Simulation summary

CAM-B3LYP predicts that B3 Cd4 Gd1 O10 [#8] (with r2SCAN cell and atomic positions) has a calculated least direct gap of 6.92 eV. vdW-DF2 gives Bi7 F11 O5 [#5] a volume of 16.2 Å³ per atom. Measurements on Bi7 F11 O5 (C2) find a volume of 14.85 Å³/atom (293 K, diffraction). r2SCAN meta-GGA predicts that protonated trititanate [#12] has a volume of 11.6 Å³ per atom. Experimentally, it has a volume of 11.31 Å³/atom (300 K, diffraction). BEEF-vdW gives jadarite (NaLiHSiB$_3$O$_8$) a volume of 10.3 Å³ per atom. Measurements on it find a volume of 9.90 Å³/atom (298 K, diffraction). DFT-LDA predicts that rhombohedral perovskite cesium tribromogermanate has a lattice constant a of 7.613 Å and a lattice constant c of 9.328 Å. When CsGeBr3 (R3m) is measured, a = 7.905, c = 9.976 Å (powder X-ray diffraction). G0W0@PBE gives chalcopyrite cadmium tin diphosphide (using the r2SCAN-rVV10 relaxed structure) a calculated least direct gap of 0.93 eV. When it is measured, the band gap is 1.17 eV (chalcopyrite, direct, lowest interband transition A). DFT (PBEsol) gives YbAs [Fm-3m] an energy of formation of -1.18 eV per atom. When YbAs (Fm-3m) is measured, the formation enthalpy is -61.8 kcal/mol (NaCl structure). OFR2 predicts that 1T-stannic sulfide (remark: without LO-TO splitting) has a top optical phonon of 341 cm⁻¹. As measured, it has a highest zone-centre phonon of 339 cm⁻¹ (single crystal, room-temperature far-infrared reflectivity). PBE+D3 gives Hf1 Pt1 Sn1 [#216] a lattice constant a of 6.328 Å. When it is measured, a = 6.31 Å (diffraction). PBE0 predicts that hexagonal Sc3In [P63/mmc] has a spin moment of Sc of 0.36 μB. When it is measured, the ordered moment is 0.045 μB (for Sc, zero-field magnetization extrapolated to T = 0). r2SCAN+D3 gives TmZn [Pm-3m] a volume of 20.8 Å³ per atom. When TmZn (Pm-3m) is measured, the volume is 21.70 Å³/atom (diffraction). RPBE predicts that Fe2 Ga1 Mn1 [#225] has an energy of formation of -0.04 eV per atom. r2SCANh predicts that Heusler Co$_2$TiSi has a spin moment of Co of 1.31 μB and a spin moment of Ti of 0.28 μB. DFT-LDA gives Th3N4 [R-3m] a calculated band gap of 1.28 eV. Experiment gives Th3N4 (R-3m) a band gap of 1.7 eV. revTPSS gives Ho1 Pt3 [#221] a lattice constant a of 4.049 Å. Measurements on it find a = 4.058 Å (ordered Cu3Au type). PBE+D3 predicts that KSbSe2 [P-1] has a calculated band gap of 1.32 eV.